Calculated properties

Task: estimate the r2SCAN (on a learned potential's structures, which DFT didn't relax again where its forces were small, with any size correction from that potential's own relaxations) result for triclinic magnesium pyroborate (ion: Mg, by: vacancy, directions: 1).
Answer: Mg vacancy migration barrier 1.13 eV

Q: What does r²SCAN give for wurtzite indium phosphide?
A: The net spin moment is 0.00 μB per atom.

Task: estimate the GGA-PBE result for the orthorhombic Sr2Pt2In(001) surface [Immm].
Answer: electron work function 2.13 eV

Q: What does GGA-PBEsol give for ⅓ H + ⅓ OH + ⅓ SH on Si(111) at −2% strain?
A: The grafting reaction energy is -0.348 eV per site.

Q: What does r2SCAN, against HSE06's band edges give for H in an interstitial position (H_i) in monoclinic SbO(PO4) [C2/c]?
A: The interstitial hydrogen donor depth E_C − E_D is 1.25 eV, the energy of the defect's acceptor level (E_VBM = 0) is 4.83 eV and the ionization energy of the deepest defect level, measured from the nearer band edge is 1.25 eV.

Task: estimate the HSE06, with the vacuum from r2SCAN+rVV10 result for the alpha-germanium monosulfide(100) surface.
Answer: HSE06 depth of the valence band maximum below the vacuum level 5.11 eV and HSE06 electron affinity 3.42 eV
As measured, GeS (Pnma) has an electron affinity of 4.11 eV (photoemission ionisation energy minus band gap). As measured, GeS (orthorhombic layered, Pnma) has an ionisation energy of 5.74 eV (XPS).

Task: estimate the DFT code (PBE, 216 sites) and PyCCE result for the NV⁻ center with Sn at a back site in 3C-SiC with 2.3% ¹³C and 2.1% ²⁹Si under (−0.7, −0.7, 0)% strain.
Answer: A_iso(¹³C, C1) 81.7 MHz, number of nuclear quantum memories per colour centre 0.469, FID time T2* 0.895 µs and spin-echo decoherence time T2 1.48 ms

Task: estimate the r2SCAN+rVV10 result for Cu3PSe2S2 [Pmn21].
Answer: cell volume per atom 18.4 A^3/atom

Task: estimate the r²SCAN result for the (112) surface of Ca5Si3 [I4/mcm].
Answer: surface energy per unit area 0.78 J/m²

Task: estimate the DFT code (r2SCAN) result for GaP, doped with 10^18.1 cm⁻³ Mg, grown at 1000 °C with anion share 0 and 10^−2 bar of hydrogen, annealed at 500 °C (remark: in holes, at the solubility limit).
Answer: common logarithm of the doping limit per cubic centimetre 18.78

Task: estimate the GGA-PBE result for ThAs [Fm-3m].
Answer: ρ 9.39 g cm⁻³, E_hull (compound itself excluded from the hull) -197 meV atom⁻¹, E_coh per atom 6.02 eV/atom and electronic DOS g(E_F) 0.70 per eV per atom

Q: What does r²SCAN give for the orthorhombic PdPtGe(212) surface [Pnma]?
A: The surface energy per unit area is 1.16 J/m².

Task: estimate the r2SCAN+rVV10 with independent particles and HSE06's gap, at 589 nm result for CaAl4O7 [C2/c] (gap: HSE06, wavelength: 589, thickness: 500).
Answer: real part of the refractive index at 589 nm (provided the direct gap exceeds the photon energy) 1.62 and birefringence at 589 nm (if below the direct band gap) 0.022

Q: What does r²SCAN give for tetragonal zirconium silicon telluride (ZrSiTe) [P4/nmm]?
A: The ρ is 5.87 g cm⁻³, the E_coh per atom is 5.11 eV/atom and the electronic DOS g(E_F) is 0.228 per eV per atom.
When it is measured, the density is 6.309 g/cm³ (tetragonal, X-ray density from lattice parameters).

Task: estimate the r2SCAN+rVV10 result for 1T-HfS2 [P-3m1].
Answer: ρ 6.00 g cm⁻³, E_hull (compound itself excluded from the hull) -87 meV atom⁻¹ and E_coh per atom 6.09 eV/atom
Measurements on it find a density of 6.03 g/cm³.

Q: What does r²SCAN give for tetragonal UAu4Zn2 [I4/mmm]?
A: The maximum local magnetic moment is 2.48 μ_B, the volume magnetization μ_0M is 0.00 T, the abs(P(E_F)) is 0.0 % and the energy change from FM to the most stable non-FM ordering is -18 meV per magnetic atom.

Task: estimate the r²SCAN result for tetragonal Y3Zr4Pd8 [I4/mmm].
Answer: calculated E_gap 0.00 eV

Task: estimate the r2SCAN+rVV10 result for the orthorhombic BaY2IrPt(001) surface [Pmmn].
Answer: surface energy per unit area 0.34 J/m²

Q: What does r²SCAN give for the 3R-silver cobalt oxide(01-15) surface (NSP calculation)?
A: The surface energy per unit area is 1.53 J/m².

Task: estimate the GGA-PBEsol result for AlAs grown cation-first on Ga3InAs4 that is strained by +1%.
Answer: barrier layer strain (absolute value) 2.63 %

Task: estimate the r²SCAN result for hexagonal YAcF6 [P-6].
Answer: ρ 5.61 g cm⁻³, E_hull (compound itself excluded from the hull) 78 meV atom⁻¹ and E_coh per atom 6.07 eV/atom

Q: What does VASP (PBE+U) give for Sr in a 600 nm thick Ga19In17N36 layer doped to 1 × 10¹⁷ cm⁻³?
A: The E_t − E_v is 0.7518 eV, the common logarithm of the Shockley–Read–Hall recombination lifetime is -9.17 s, the voltage at open circuit is 1.19 V and the log₁₀ of the dark current density J_dark is -15.1 A/cm².

Task: estimate the r²SCAN result for tetragonal Li4OI2 [I4/mmm].
Answer: cell volume per atom 19.0 A^3/atom

Task: estimate the r²SCAN result for trigonal Na3Ce2Th [P-3m1].
Answer: formation enthalpy 0.09 eV/atom

Q: What does r²SCAN give for hexagonal YPt3 [P63/mmc]?
A: The net spin moment is 0.00 μB per atom.

Q: What does GGA-PBEsol give for tetragonal BaSr2TiO5 [P4/mmm]?
A: The area-averaged γ of the equilibrium crystal shape (ECS) is 0.59 J/m², the area fraction of the dominant facet family in the Wulff shape is 56 %, the flatness of the Wulff polyhedron is 1.52, the degree of elongation of the equilibrium particle shape is 1, the equilibrium morphology sphericity is 0.79 and the nanoparticle formation energy (size 5 nm) is -2.934 eV/atom.

Task: estimate the r²SCAN result for Li2MgIr [Fm-3m].
Answer: net spin moment 0.00 μB per atom

Q: What does r²SCAN give for the rhombohedral KTh4As5(0001) surface [R-3m] (alternative termination)?
A: The surface energy per unit area is 0.75 J/m².

Q: What does r2SCAN+U give for pyrolusite (manganese dioxide)?
A: The calculated E_gap is 0.72 eV.
In experiments on it, the band gap is 0.26 eV (β).

Q: What does r²SCAN give for Na2GeTeO6 [R3]?
A: The calculated E_gap is 3.81 eV.

Task: estimate the VASP (PBEsol with hybrid band edges) result for a crystal of MoS2 with tantalum doping of 10^20.7 per cm³, thermally annealed at 600 °C following 600 °C growth at anion share 1 under hydrogen at 10^−4 bar (remark: hydrogen from H2 or its compound with the anion, whichever gives it the lower chemical potential).
Answer: log10 of the free hole concentration p in cm⁻³ 20.70, acceptor ionization energy 0.190 eV and dopant supersaturation 0.577 eV

Task: estimate the r²SCAN result for Rb4CdO3 [C2/c].
Answer: formation enthalpy -1.19 eV/atom